DFT results

TM run on Zr2WSi2 in P4/mbm, +2.4% biaxial strain in the (001) plane, other dimensions held finished: R at 589 nm = 50.90 %, optical constant n at 589 nm = 3.543, extinction coefficient at 589 nm = 2.868, optical constant n at 193 nm = 2.143, extinction coefficient at 193 nm = 2.575
r2SCAN run on MgCuHfO4 in Imma finished: total magnetic moment per atom = 0.1 μB/atom
HSE06 run on In2AlP2As in P3m1 finished: theoretical minimum direct band gap = 1.402 eV, hole effective mass (harmonic mean over directions) = 0.229 m_e
PET-OMAD-S (machine-learned potential) run on IrCuAl in Imma finished: GH = 76.20 GPa, modulus of elasticity (Hill average) = 202.9 GPa, isotropic Poisson ratio (VRH) = 0.331, longitudinal wave velocity of the polycrystalline aggregate = 4.979 km/s, aggregate shear-wave velocity VS = 2.502 km/s, θD^el = 356.6 K
PBEsol run on Pb4Sn3Te7 in R3m finished: theoretical minimum direct band gap = 0.286 eV
PBEsol run on bismuth indate (BiInO3) in Pna21, [010] axis strained uniaxially by +1.6% finished: cell volume per atom = 14 Å^3/atom; vs experimental value: unstrained BiInO3 (Pna21): volume = 13.99 Å³/atom (diffraction)
PBEsol run on CuMg5 in P4/mmm finished: cell volume per atom = 20 Å^3/atom
r2SCAN run on TiSi3NbC5 in P3m1 finished: formation energy = -0.2 eV per atom
HSE06 run on W2RuPt2Si4 in P3m1 finished: electronic DOS in a window of about ±0.2 eV centered on the Fermi energy = 0.326 states/eV per atom
HSEsol run on Ta2MoS2Se4 in P3m1 finished: electronic DOS in a window of about ±0.2 eV centered on the Fermi energy = 0.348 states/eV per atom
r²SCAN+D3(BJ) run on strontium indate (SrIn2O4) in C2/m finished: cell volume per atom = 14 Å^3/atom; vs experimental value: SrIn2O4 (Pnma): volume = 13.10 Å³/atom (diffraction)
PBEsol run on Nb2WCo4Ag in Pmmm, [100] axis strained uniaxially by -1.5% finished: cell volume per atom = 13 Å^3/atom
PET-OMAD-S+D3(BJ) (machine-learned potential) run on La2CdPtO6 in R-3, [1-100] axis strained uniaxially by -2.4% finished: cell volume per atom = 13 Å^3/atom
PBEsol run on Li2USe3 in C2/m finished: mean distance between the selenium site and the 6 closest atoms = 2.780 angstrom
PBEsol+DMFT run on OsRuFe2P4 in Pm finished: largest screened d-shell local moment in the paramagnetic phase = 0.269 μB, highest instantaneous on-site magnetic moment of the d electrons = 1.632 μB, QP mass enhancement = 1.349
r2SCAN run on V5Cr3 in P4/mmm, [110] axis strained uniaxially by -1% finished: electronic DOS in a window of about ±0.2 eV centered on the Fermi energy = 1.131 states/eV per atom, ΔE vs. the undeformed cell = -0.212 meV/atom, uniaxial stress (tension positive) = 0.326 GPa